DFT results

[HSE06+D3] δ-gallium(II) selenide, +3.6% [112̄0]/[0001] shear strain: calculated band gap = 1.91 eV; vs experiment: GaSe (P63mc): band gap = 3.5 eV (film, 1 layer, 77 K, scanning tunnelling spectroscopy)
[DFT-HSE06] Cs2PtIClBr2 in Pm: formation energy = -1.39 eV per atom
[DFT-PBEsol] VMn₂Ge in P4/mmm, tetragonal, biaxially strained by +2.4% in the (100) plane, cell otherwise fixed: magnetic moment = 0.24 μB per atom
[GW (G₀W₀@r2SCAN)] Bi₃GaS₃Te₃ in Pm, monoclinic, biaxially strained by +2.4% in the (001) plane, cell otherwise fixed: calculated band gap = 1.15 eV
[DFT-r2SCAN] Tl4SnSe8 in R3m: density = 6.815 g/cm³, mean distance to the nearest neighbour = 2.708 Å, lattice constant a = 8.157 Å, lattice constant c = 19.89 Å, mean distance from the Tl site to its first shell of neighbours = 2.827 Å
[SevenNet-l3i5 (machine-learned potential)] PrLi₂In in Fm3̄m, cubic: formation energy = -0.33 eV per atom
[LAK] YScGaN₃ in Imm2, orthorhombic, under an applied pressure of 7.5 GPa: hole mass (harmonic mean over directions) = 0.511 m_e
[DFT-r2SCAN] Au₆InSb in Pmm2, orthorhombic, uniaxial [100] strain of -1.5%: lattice constant a = 4.880 Å, lattice constant b = 6.023 Å, lattice constant c = 5.140 Å, density = 15.59 g/cm³, mean distance to the nearest neighbour = 2.934 Å, shortest distance from Sb to its first shell of neighbours = 2.928 Å